Calculated properties

| Compound | Space group | Method | Volume [Å³ per atom] | measured |
|---|---|---|---|---|
| ordered Ta2.5Nb2.5N6 | P321, #150 | MACE-MPA-0 (machine-learned potential) | 11.3 | - |
| cubic perovskite MgSnO3 | - | PET-OMat-S (machine-learned potential) | 13.1 | - |
| In4O4SeS | P-6m2, #187 | DFT (PBEsol) | 15.1 | - |
| SnWO5 | Pmn21, #31 | DFT (PBEsol) | 14.1 | - |
| ZrSiO4 | Pmma, #51 | DFT (PBE) | 23.4 | ZrSiO4 (I41/amd): volume 10.94 Å³/atom (diffraction) |
| Ba3ZrTi2O9 | P4/mmm, #123 | rigid-ion Morse (force field) | 13.5 | - |
| Fe7Co | Im-3m, #229 | DFT-LDA | 10.5 | - |
| TlP | Pm-3m | DFT (r2SCAN) | 22.4 | - |